Computed values

Task: estimate the r²SCAN+rVV10 result for Cu2P2O7 in P21/m, monoclinic.
Answer: volume 11.3 Å³/atom
When Cu2P2O7 (C2/m) is measured, the volume is 10.91 Å³/atom (diffraction).